Calculated properties

Formula, Space group, Case, Method, Remark, Result, experimental value
K2NbO6Ta, "P4/mmm, tetragonal", +1.5% uniaxial strain along [100], PET-OMat-S (machine-learned potential), -, E_strained − E_unstrained 3.105 meV per atom; uniaxial stress (tension positive) 4.998 GPa, -
Al3CoTiW, "Amm2, orthorhombic", -, PBEsol, -, E_f -0.23 eV per atom, -
Al5CoCuIrNi2, "Pm, monoclinic", -, PBEsol, -, volume 12.2 A^3/atom, -
GeN4SiZn2, "P21, monoclinic", +4.5% biaxial strain in the (100) plane, HSE06@PBE, -, computed electronic band gap 3.13 eV, -
Pt2S6Ta, "C2/m, monoclinic", -, rev-vdW-DF2, -, density of states within about 0.2 eV of the Fermi energy 0.517 states/eV per atom, -
ScAlN2, P4/mmm, -0.8% biaxial strain in the (110) plane, r2SCAN, without LO-TO splitting, top zone-centre optical mode 672 1/cm, -
MgSSeZn, "P3m1, trigonal", +1.2% biaxial strain in the (0001) plane, PBEsol, -, direction-averaged hole mass m_h (harmonic mean) 0.346 mₑ; E_strained − E_unstrained 1.990 meV per atom; half-trace of the in-plane stress tensor (compression negative) 1.247 GPa, -
GeTaCSn, Pmm2, -, PBEsol, -, volume 19.2 A^3/atom, -
NbRh4Ti, "F-43m, cubic", on the lattice of TiNbCo4, LDA, -, density of states within about 0.2 eV of the Fermi energy 1.062 states/eV per atom, -
AlGa2InSe6, "R3, rhombohedral", -2% uniaxial strain along [0001], LDA, "doubtful: the k-mesh, or the interpolation on it, may be too coarse", density of states within about 0.2 eV of the Fermi energy 0.012 states/eV per atom, -
Mg2AsI, R3m, -, PET-OMat-S (machine-learned potential), -, second-order elastic constant C44 3.81 GPa; Poisson's ratio (Voigt–Reuss–Hill average) 0.311; longitudinal wave velocity of the polycrystalline aggregate 3.017 km/s; polycrystalline transverse sound velocity 1.579 km/s; Debye temperature from elastic constants 163.9 K, -
marcasite-type CoSb2, -, -3% biaxial strain in the (010) plane, PBEsol, -, volume 18.7 A^3/atom, -
Ge2Sc2Te5, "P-3m1, trigonal", at 4 GPa, rev-vdW-DF2, doubtful, direction-averaged hole mass m_h (harmonic mean) 0.327 mₑ, -
Zn, "Fm-3m, cubic", -, LDA, -, volume 13.5 A^3/atom, Zn (P63/mmc): volume = 15.21 Å³/atom (diffraction)
Ge2O6TiZr, "R3m, rhombohedral", -2.4% uniaxial strain along [0001], rSCAN, -, computed lowest direct bandgap 2.926 eV, -
CGePbTe, "R3m, rhombohedral", on the lattice of PbGeCSe, rev-vdW-DF2, -, avg. NN distance r_NN 2.258 angstrom; mean first-shell distance at the Te site 2.705 angstrom, -
CGe3Si3Sn, "Cm, monoclinic", "+2% uniaxial strain along [100], other dimensions held", PET-OMAD-S+D3(BJ) (machine-learned potential), -, E_strained − E_unstrained 3.755 meV per atom; uniaxial stress (tension positive) 3.125 GPa, -
Ge4Mo3Si4V, "Imm2, orthorhombic", "+2.4% biaxial strain in the (001) plane, other dimensions held", PBE, -, avg. NN distance r_NN 2.643 angstrom; shortest Si–X distance (X in the first shell) 2.606 angstrom; longest Si–neighbour distance in the first coordination sphere 2.790 angstrom, -
Pb3S2Se, P-3m1, -, PBEsol, -, arithmetic mean of the Voigt and Reuss shear moduli 32.06 GPa; Hill-averaged Young's modulus 81.19 GPa; second-order elastic constant C11 98.83 GPa; second-order elastic constant C12 30.09 GPa; second-order elastic constant C13 45.15 GPa, -
C5GeSi4, "I-4, tetragonal", -2% uniaxial strain along [110], LDA, -, average electron effective mass 0.29 mₑ, -
HfS4Sn, "Pc, monoclinic", -, PBEsol, -, computed lowest direct bandgap 0.407 eV, -
Al4Ni2PtRu, "R-3m, rhombohedral", -, SevenNet-0 (machine-learned potential), -, volume 13.1 A^3/atom, -
AlAsInP, "Pmn21, orthorhombic", -, PET-OMat-S (machine-learned potential), -, minimum optical phonon frequency ω_min at the Γ point (imaginary modes negative) 63.99 1/cm, -
GeSi11, "P3m1, trigonal", -, LDA, -, volume 19.7 A^3/atom, -
AuGaSc, "P63mc, hexagonal", -, PBE, -, density 9.226 g/cm3; avg. NN distance r_NN 2.707 angstrom; unit-cell parameter a 4.442 angstrom; length of lattice vector c 6.565 angstrom; average of the 10 shortest interatomic distances from the Ga site 2.900 angstrom, -
CoNiSn2, "Pmm2, orthorhombic", +2.4% uniaxial strain along [100], PBEsol, -, net magnetic moment μ 0.09 μ_B/atom, -
B2 CoAl, Pm-3m, -, PBEsol, -, second-order elastic constant C44 153.0 GPa; Poisson's ratio (Voigt–Reuss–Hill average) 0.249; longitudinal wave velocity of the polycrystalline aggregate 7.477 km/s; polycrystalline transverse sound velocity 4.322 km/s; Debye temperature from elastic constants 635.9 K, "Debye temperature = 630 K (calorimetric, adiabatic low-temperature calorimetry)"
NbO4Sc, "P-4m2, tetragonal", at 12 GPa, PBEsol, -, volume 9.8 A^3/atom, -
Li2MnFeO4, P2, "-1.5% biaxial strain in the (001) plane, other dimensions held", PBE, -, avg. NN distance r_NN 1.976 angstrom; shortest O–X distance (X in the first shell) 1.904 angstrom, -
D022 Al3Ta, "I4/mmm, tetragonal", on the lattice of TaGa3, PBEsol, -, avg. NN distance r_NN 2.671 angstrom; average of the 12 shortest interatomic distances from the Al site 2.802 angstrom, -
As6In7Sb, "I-4m2, tetragonal", -, GFN1-xTB (tight binding), without LO-TO splitting, top zone-centre optical mode 238 1/cm, -
C8Si7Sn, "P3m1, trigonal", -, HSE06@PBE, -, computed lowest direct bandgap 3.283 eV, -